DFT results

formula & symmetry & case & theory & remark & result & measured \\
\hline
Ni3In & P63/mmc & - & GGA-PBEsol & - & electronic DOS in a window of about ±0.4 eV centered on the Fermi energy 1.171 states/eV per atom; spin polarization near EF -19.50 %; largest local magnetic moment (spin contribution) 0.180 Bohr magnetons & - \\
LuZr3In2 & P-3m1 & - & r²SCAN & without LO-TO splitting & ω_max(Γ) 195 cm-1 & - \\
Sc6Ga2O & Fm-3m & - & WC & - & electronic DOS in a window of about ±0.2 eV centered on the Fermi energy 1.019 states/eV per atom & - \\
tetragonal SrC2 & I4/mmm & -1.2% biaxial strain in the (110) plane & SevenNet-l3i5 (machine-learned potential) & - & mean atomic volume 19.0 Å³/atom & unstrained SrC2 (I4/mmm): volume 19.09 Å³/atom (diffraction) \\
HfAlC2 & P4/mmm & - & WC & - & E_f -0.13 eV atom⁻¹ & - \\
NbRh3 & Pm-3m & -3% equibiaxial strain in (110) & HSE & - & mean atomic volume 13.7 Å³/atom & unstrained NbRh3 (Pm-3m): volume 14.43 Å³/atom (diffraction) \\
antifluorite lithium oxide & - & under +6.75% shear between [001] and [110] & r²SCAN+D3(BJ) & - & static dielectric constant 6.7 & unstrained Li2O (Fm-3m): static permittivity 6 (at 7-15 GHz, before irradiation, microwave cavity perturbation) \\
GaAl3N4 & Pm & - & GGA-PBEsol & - & cell length a 5.043 Å; b-axis lattice constant 3.130 Å; c 5.417 Å; crystal density 4.014 g/cm^3; ⟨dNN⟩ 1.897 Å; conventional-cell β 90.03 deg & - \\